[PET-OMAD-S+D3(BJ) (machine-learned potential)] SbAsS3 (Pmn21): atomic volume = 20.6 Å³ per atom
[SCAN] Ni5CuAl4 (P4/mmm): mean density of states in a window of roughly ±0.2 eV centred on EF = 0.445 states/eV per atom
[HSE06] wurtz-stannite Cu2MgSiS4, biaxially strained by +0.5% in the (001) plane: calculated Eg (direct) = 3.075 eV; vs measured: unstrained Cu2MgSiS4 (Pmn21): band gap 3.2 eV (powder, UV/Vis/NIR diffuse reflectance)
[LDA] AuLuGe (P63mc), +2% strain along the [1-100] axis, no transverse cell relaxation: calculated band gap = 0.00 eV